Measurements on ScLaO3 (Pnma) find a band gap of 6.0 eV (onset of optical conductivity).
Q: What does LDA give for ScLaO3 in C2/c?
A: The theoretical smallest valence-to-conduction band gap at the same k-point is 3.912 eV.